Simulation summary

Ni3HgAlGa (Pmmm), -0.5% biaxial strain in the (001) plane by DFT-r2SCAN → D(E) averaged from about 0.4 eV below to about 0.4 eV above E$_{F}$ 0.454 states/eV per atom, E$_{strained}$ − E$_{unstrained}$ 0.410 meV atom⁻¹, mean biaxial stress (tension positive) -1.005 GPa
Ti$_{10}$ON (P-1), uniaxially strained by +2% along [001] by TASK → D(E) averaged from about 0.4 eV below to about 0.4 eV above E$_{F}$ 0.687 states/eV per atom
CaAuGa (Pnma), +3.6% shear strain between [001] and [100] by DFT-r2SCAN → D(E) averaged from about 0.4 eV below to about 0.4 eV above E$_{F}$ 0.453 states/eV per atom, E$_{strained}$ − E$_{unstrained}$ 2.042 meV atom⁻¹, shear stress component 0.822 GPa
ReNiSn (P-43m), at 20 GPa by DFT-r2SCAN → D(E) averaged from about 0.4 eV below to about 0.4 eV above E$_{F}$ 0.748 states/eV per atom, spin polarization near the Fermi level 11.82 %, highest spin magnetic moment among all atomic sites 0.577 μ_B
PbSi$_{5}$C$_{3}$Ge$_{3}$ (P3m1), with the lattice vectors of SnSi$_{5}$C$_{3}$Ge$_{3}$ by DFT (LDA) (remark: doubtful) → D(E) averaged from about 0.4 eV below to about 0.4 eV above E$_{F}$ 0.220 states/eV per atom
tetrataenite (NiFe), +3% uniaxial deformation along [100], cell otherwise fixed by DFT-PBEsol (remark: not the ground state) → D(E) averaged from about 0.4 eV below to about 0.4 eV above E$_{F}$ 1.290 states/eV per atom, highest spin magnetic moment among all atomic sites 2.440 μ_B, E$_{strained}$ − E$_{unstrained}$ 9.573 meV atom⁻¹, axial stress under uniaxial loading (tensile positive) 9.443 GPa [experiment: unstrained NiFe (alloy, Fm-3m): ordered moment 2.6 μB (for Fe, neutron diffuse scattering)]
CrZn (Pm-3m) by PBEsol+SOC → D(E) averaged from about 0.4 eV below to about 0.4 eV above E$_{F}$ 0.799 states/eV per atom, highest spin magnetic moment among all atomic sites 2.939 μ_B, magnitude of the largest atomic orbital magnetic moment 0.022 μ_B
TaSn$_{4}$S$_{6}$Se$_{4}$ (P3m1) by optB88-vdW → D(E) averaged from about 0.4 eV below to about 0.4 eV above E$_{F}$ 0.217 states/eV per atom
ZrRuSi (Pnma), -1.2% uniaxial strain along [001] by DFT-r2SCAN → D(E) averaged from about 0.4 eV below to about 0.4 eV above E$_{F}$ 0.425 states/eV per atom, E$_{strained}$ − E$_{unstrained}$ 0.882 meV atom⁻¹, axial stress under uniaxial loading (tensile positive) -1.498 GPa
CaV$_{4}$O$_{10}$ (Pmm2), treated as non-magnetic by DFT-PBEsol → D(E) averaged from about 0.4 eV below to about 0.4 eV above E$_{F}$ 0.478 states/eV per atom, energy relative to the ferromagnetically initialized configuration 18.92 meV per V atom
V$_{6}$TeSe (R-3) by MS0 → D(E) averaged from about 0.4 eV below to about 0.4 eV above E$_{F}$ 0.604 states/eV per atom
BaSn$_{6}$ (Cmcm) by DFT-r2SCAN → D(E) averaged from about 0.4 eV below to about 0.4 eV above E$_{F}$ 0.301 states/eV per atom
ScCu$_{2}$Zn (Fm-3m) by AM05 → D(E) averaged from about 0.4 eV below to about 0.4 eV above E$_{F}$ 0.547 states/eV per atom
VPtGa (Cmcm), -4.5% uniaxial strain along [010] by HSE12s → D(E) averaged from about 0.4 eV below to about 0.4 eV above E$_{F}$ 0.270 states/eV per atom, highest spin magnetic moment among all atomic sites 2.237 μ_B
CaMoO$_{3}$ (I4/mcm) by vdW-DF2 → D(E) averaged from about 0.4 eV below to about 0.4 eV above E$_{F}$ 0.580 states/eV per atom
TaW$_{4}$TiN$_{6}$ (P-6m2) by DFT-r2SCAN → D(E) averaged from about 0.4 eV below to about 0.4 eV above E$_{F}$ 0.401 states/eV per atom